First-principles data

Crystal; Space group; System; measured; Method; Remark; Result
Zr5Ti4Ir4; I4/m; -; -; PET-OMat-S (machine-learned potential); -; V/N 18.9 Å³ per atom
ordered Cd0.5Zn0.5Se (11-20); No. 160; slab thickness = 8.3 Å; bulk Cd0.5Zn0.5Se (alloy, F-43m): band gap = 2.1 eV (experimental value quoted from Adachi's 2009 compilation); GGA-PBEsol; -; calculated band gap 1.54 eV
double perovskite Ba2CdTeO6; -; point defect V_O×, calculated in a cell of 30 atoms; -; PBE0; -; calculated gap between the highest occupied and lowest unoccupied levels 1.214 eV
copper silicide (Cu3Si); -; (0001) thin film, around 8 angstroms thick, outermost copper swapped out for gold; -; GGA-PBEsol; doubtful; work function 5.07 eV
intermetallic FeIrCo4 (110); No. 47; slab thickness = 6.2 Å; -; HSE06 hybrid DFT; "not the ground state; doubtful"; work function 5.02 eV
VNbMo2O10; P4mm; neutral O vacancy (next to 1 Nb), 28-atom cell; -; r2SCAN-L; -; "DOS within ~0.4 eV of EF 0.308 states/eV per atom; spin polarization P close to the Fermi level 7.65 %; total spin moment ms of the cell 3.863 μ_B; largest local magnetic moment (spin contribution) 0.788 μ_B"
intermetallic LaYGa2; No. 123; -; -; r2SCAN meta-GGA; -; calculated band gap 0.00 eV
scheelite-type YVO4; No. 88; point defect Ir_V, with 25% iridium; -; LMBJ; -; "total spin moment ms of the cell 2 μ_B; largest local magnetic moment (spin contribution) 1.218 μ_B"
orthorhombic LaTiO3; -; point defect Ag_Ti, sublattice concentration 1/8; -; r2SCAN meta-GGA; -; "a-axis lattice constant 5.666 Å; lattice constant b 7.956 Å; lattice parameter c 5.605 Å; average distance from the dopant site to its 6 nearest neighbors 2.291 Å; per-atom volume change ΔV/V0 2.859 %"
lanthanum rhodium oxide (La3RhO7); No. 63; -; -; GGA-PBEsol; -; bulk modulus B0 122 GPa
InAl2NAs2; I-4m2; neutral N vacancy, 30-atom cell; -; DFT-LDA; -; calculated gap between the highest occupied and lowest unoccupied levels 0.000 eV
InMn2GaO6; R3; neutral In vacancy, 40-atom cell; -; GGA-PBEsol; -; "total spin moment ms of the cell 29 μ_B; largest local magnetic moment (spin contribution) 3.374 μ_B"
Co2Pt2Ni3; R3m; (11-20) surface, 5.2 Å film; -; GGA-PBEsol; doubtful: the cell isn't fully relaxed; surface formation energy 2.40 J/m2
lithium chloride (LiCl); No. 216; -; LiCl (Fm-3m): band gap = 9.5 eV (approximate, exciton absorption not clearly separated, optical absorption); r2SCAN+D3(BJ); -; "calculated largest energy gap near the Fermi level 6.814 eV; calculated gap between the highest occupied and lowest unoccupied levels 6.814 eV"
intermetallic PdAu6In2; No. 12; -; -; r2SCAN meta-GGA; -; calculated band gap 0.00 eV
palladium nickel germanide (PdNiGe); No. 129; -; -; SevenNet-l3i5 (machine-learned potential); -; V/N 13.9 Å³ per atom
Cd4Al6O12Te; No. 217; point defect Pb_Al, sublattice concentration 1/12; -; MACE-MPA-0 (machine-learned potential); -; energy of substitution 6.57 eV
strontium cobalt tantalum oxide (Sr2CoTaO6); No. 225; point defect K_Sr, sublattice concentration 1/8; -; AM05+U; doubtful: the cells may be in different spin or electronic states, so their differences needn't come from the stated change; "total spin moment ms of the cell 17 μ_B; largest local magnetic moment (spin contribution) 3.152 μ_B"
intermetallic Sc2NiIn2Sn4 (100); No. 65; slab thickness = 8.5 Å; -; DFT-LDA; -; DOS within ~0.2 eV of EF 0.680 states/eV per atom
BaMgLaRuO6; No. 82; point defect Sr_Ba, sublattice concentration 1/4; -; r2SCAN meta-GGA; not the ground state; "total spin moment ms of the cell 12 μ_B; largest local magnetic moment (spin contribution) 1.740 μ_B"
intermetallic AuCu; No. 51; point defect Au_Cu×, calculated in a cell of 32 atoms; -; r2SCAN meta-GGA; -; "average displacement of first-nearest-neighbor atoms away from the defect site 0.051 Å; largest displacement of a host atom 0.121 Å"
Rb2PdH4; I4/mmm; (100) surface, 6.0 Å film; -; PBEsol+DMFT; -; calculated band gap 3.41 eV
yttrium gold silicide (YAuSi); No. 62; -; -; GGA-PBEsol; without LO-TO splitting; highest-frequency Γ mode without LO–TO splitting 326 cm^-1
intermetallic Ru2Co3Ni; No. 156; -; -; PBEsol+DMFT; -; "maximum dynamically screened moment of a d shell in the paramagnetic state 0.905 μ_B; maximum short-time (τ = 0) d-shell moment 1.660 μ_B; mass enhancement factor 2.067"